Compound  Symmetry  System  expt.  Theory  Remark  Result
LiFeMnO4  Imma  -  -  PBE+U  -  calculated k-mesh bandgap (can be wider than the actual bandgap, values under 0.1 eV given as 0) 1.05 eV
Cs2MnS2  Ibam  -0.75% uniaxial strain along [001]  unstrained Cs2MnS2 (Ibam): volume 33.54 Å³/atom (diffraction)  PBEsol  -  atomic volume 32 Å³/atom
Na3CrP2O8  C2/c  -  a = 8.984, b = 4.991, c = 13.829 Å (single crystal, 296 K, single-crystal X-ray diffraction, on the paper's own axes)  PBE+U  -  lattice constant a 9.174 Å; b-axis length 5.058 Å; c-axis lattice parameter 14.05 Å; β angle of the conventional unit cell 91.30 °
Hf2Zr2WC5  R-3m  -  -  PBEsol  -  DOS within ~0.2 eV of EF 0.229 states/eV per atom
WSeTe  -  two-dimensional (2D) nanosheet, +0.5% biaxial strain in its plane  -  PBEsol  doubtful  ionization potential 5.4 eV
rock-salt KBr  Fm-3m  -  -  WC  -  direction-averaged hole mass mh (harmonic mean) 1.293 m_0
Ti2CdPb  I4/mmm  -  -  PBEsol  -  DOS within ~0.4 eV of EF 0.937 states/eV per atom
YAlSi2O7  C2/m  -  -  PBE  -  ρ 3.809 g/cm^3; avg. NN distance rNN 1.713 Å; lattice constant a 10.27 Å; b-axis length 8.277 Å; c-axis lattice parameter 6.585 Å; β angle of the conventional unit cell 117.8 °